* LiLaI2 (P-6m2, no. 187): phonons alone in PBEsol, at 300 K electron MFP at room temperature 13.1 nm
* chalcopyrite CuGaSe2 (I-42d): r²SCAN with independent particles and HSE06's gap, where absorption reaches 1 per μm threshold energy hν for an absorption coefficient of 1 per micron 1.44 eV
* otavite (CdCO3) (R-3c): r2SCAN volumetric mass density 4.98 g/cm^3, energy above the convex hull of competing phases -186 meV per atom, E_coh 4.95 eV/atom [experimental value: density 5.0265 g/cm³ (calcite type (otavite), 299 K, X-ray diffraction)]
* SrLaPt2Sb2 (P-3m1, no. 164): r2SCAN electrical resistivity at 300 K 27.4 μΩ cm
* yttrium indium oxide (YInO3) (Pnma, no. 62): at 0 K, the Pockels tensor maximum clamped Pockels coefficient r^S 0.00 pm/V, maximum clamped EO figure of merit n³r/εr (εr in the field direction) 0.00 pm/V, constant-strain EO figure of merit n³r in the most favorable direction 0.0 pm/V
* β-silver bismuth selenide: r2SCAN optical dielectric constant 18.68, lowest zone-center optical phonon frequency 62 cm⁻¹, phonon ω_max 160 cm⁻¹
* SrMg2As2 (P-3m1, no. 164): HSE06 (remark: without LO-TO splitting) highest phonon wavenumber at q = 0 (without LO–TO splitting) 273 cm⁻¹
* ZnGaON (P3m1, no. 156): r2SCAN total magnetic moment per atom 0.00 Bohr magnetons per atom
* CuZn3RhO5 (P3m1, no. 156), temperature: 300: Boltzmann equation in PET-MAD, on a structure that the potential relaxed and DFT didn't relative coherence contribution to the lattice thermal conductivity at room temperature (BTE, machine-learned potential) 1 %, four-phonon scattering fraction for heat-carrying phonons at room temperature (BTE, MLIP) 9 %, mean free path above which phonons carry half of the heat at room temperature (Boltzmann transport, machine-learned potential) 59.3 nm
* PdTh2Te6 (C2/m, no. 12): r²SCAN+rVV10 Drude plasma energy (maximum over directions) 4.16 eV, ωp,max/ωp,mid 4.3
* K2LuScS4 (P-3m1, no. 164): HSE06 ΔEf -1.99 eV/atom
* Hg2SiO4 (Fddd): r²SCAN+rVV10 volumetric mass density 8.49 g/cm^3, energy above the convex hull of competing phases 11 meV per atom, E_coh 4.08 eV/atom
* Ni3Cd2S2 (R-3m, no. 166): r2SCAN mean atomic volume 16.1 A^3/atom
* Bi2SiO5 (Cmc21): r2SCAN electron density-of-states effective mass 0.68 m_0, minimum directional electron effective mass 0.37 m_0, electron effective mass in the heaviest direction 3.31 m_0, energy of the next band above the CBM at the same k-point, relative to the CBM 1.08 eV, valence-band DOS effective mass 2.12 m_0, hole effective mass in the lightest direction 0.74 m_0
* Pa2Zn (I4/mcm, no. 140): PBE total magnetic moment per atom 0.00 Bohr magnetons per atom
* Y8Ru4N3 (P4/mmm, no. 123): r²SCAN+rVV10 energy above the convex hull of competing phases 27 meV per atom
* ThSi2-type yttrium disilicide: r2SCAN total magnetic moment per atom 0.00 Bohr magnetons per atom
* SrGeSeS (P2_1, no. 4): r²SCAN+rVV10 volumetric mass density 4.57 g/cm^3, energy above the convex hull of competing phases 18 meV per atom, E_coh 4.32 eV/atom
* Ag2MnHfS4 (Pm, no. 6): r²SCAN+rVV10 volumetric mass density 5.90 g/cm^3, energy above the convex hull of competing phases 25 meV per atom, E_coh 4.57 eV/atom
* CsLuSn2O6 (Cmcm): HSE06 calculated VBM–CBM gap 4.36 eV
* SnGeI4 (P2/c): rev-vdW-DF2 ΔEf -0.40 eV/atom
* NaCuMnS2 (P3m1): r²SCAN+rVV10, averaged at 300 K avg. mh* 0.84 m_0
* TaMoS (P4/nmm, no. 129): r2SCAN volumetric mass density 9.96 g/cm^3, E_coh 6.07 eV/atom, total DOS at the Fermi energy 0.731 per eV per atom
* Ho5Mg3P5S2 (P3m1, no. 156), element: Mg: r2SCAN average Mg 2p3/2 screening shift 0.60 eV
* La3PdPt2Sn3 (P-62m, no. 189): r2SCAN ΔEf -1.11 eV/atom
* SnGeS3 (Cc, no. 9): r²SCAN+rVV10 (remark: without LO-TO splitting) highest phonon wavenumber at q = 0 (without LO–TO splitting) 429 cm⁻¹ [experimental value: SnGeS3 (P21/c): highest zone-centre phonon 432 cm⁻¹ (single crystal, 4.2 K, unpolarised Raman scattering)]
* Ti7C (P3m1, no. 156): r2SCAN ΔEf -0.24 eV/atom
* CsZnP (P4/nmm): r²SCAN+rVV10 electron density-of-states effective mass 0.37 m_0, minimum directional electron effective mass 0.19 m_0, electron effective mass in the heaviest direction 1.57 m_0, energy of the next band above the CBM at the same k-point, relative to the CBM 1.46 eV, valence-band DOS effective mass 2.94 m_0, hole effective mass in the lightest direction 0.36 m_0
* Na2SrSnS4 (I-42m, no. 121): r2SCAN calculated VBM–CBM gap 2.93 eV [experimental value: Na2SrSnS4 (R3c): optical gap 3.12 eV (at an unstated temperature, from the absorption edge)]
* Rb2MgCdSb2 (P-6m2, no. 187): r²SCAN+rVV10 volumetric mass density 4.17 g/cm^3, energy above the convex hull of competing phases 70 meV per atom, E_coh 2.28 eV/atom
* LiAlSn2As4 (Pc, no. 7): r2SCAN total magnetic moment per atom 0.00 Bohr magnetons per atom
* HfCuGe (I4/mmm, no. 139): r2SCAN total magnetic moment per atom 0.00 Bohr magnetons per atom